KBa2InTe3 (R3m); HSE06; calculated least direct gap 1.88 eV; calculated band gap with spin-orbit coupling 1.60 eV
monoclinic YSb₃Se₆ (P2₁/m); r2SCAN; calculated least direct gap 0.81 eV
tetragonal Gd₃Mg₂AlSi₂O₁₂ (I4₁/acd); HSE06; calculated least direct gap 5.31 eV; calculated band gap with spin-orbit coupling 5.25 eV
orthorhombic GaAl₂As₃ (Cmc2₁); HSE06; calculated least direct gap 2.14 eV; calculated band gap with spin-orbit coupling 1.90 eV; density 4.20 g/cm³; energy above competing phases 10 meV/atom
YAgO2 (R-3m); HSE06; calculated least direct gap 3.78 eV
InSe (R3m); HSE06+D3; calculated least direct gap 1.13 eV; calculated band gap with spin-orbit coupling 1.10 eV; density 5.72 g/cm³; energy above competing phases 7 meV/atom; vs expt.: smallest direct gap 1.35 eV (rhombohedral), band gap 1.32 eV (rhombohedral, indirect), density 5.53 g/cm³ (rhombohedral)
cubic LiNbTcBi (F4̄3m); r2SCANh; calculated least direct gap 1.59 eV; density 10.18 g/cm³; energy above competing phases 366 meV/atom
triclinic KCaVO₄ (P1̄); HSE06; calculated least direct gap 5.57 eV; density 2.45 g/cm³; energy above competing phases 23 meV/atom
rhombohedral CaMn(CO₃)₂ (R3̄); r2SCAN+U; calculated least direct gap 4.54 eV
orthorhombic GeS (Pnma); HSE06; calculated least direct gap 1.56 eV; calculated band gap with spin-orbit coupling 0.92 eV; vs expt.: smallest direct gap 1.6 eV (single crystal, room-temperature absorption), band gap 1.56 eV (orthorhombic layered alpha-GeS, 300 K, optical absorption)
Li2HfTiRhIrGeSi (R3m); r2SCANh; calculated least direct gap 2.18 eV; density 9.46 g/cm³; energy above competing phases 13 meV/atom
hexagonal RaTcO₃ (P6₃/mmc); HSE06; calculated least direct gap 3.16 eV
trigonal InAl₂BiSb₂ (P3m1); HSE06; calculated least direct gap 0.78 eV
tetragonal ZrBeP₂ (I4̄2d); HSE06; calculated least direct gap 1.54 eV
Ba4Bi2Cd2O10(O2) (P1); r2SCAN; calculated least direct gap 0.65 eV
Ca2AgO3 (P-1); HSE06; calculated least direct gap 1.32 eV; calculated band gap with spin-orbit coupling 1.23 eV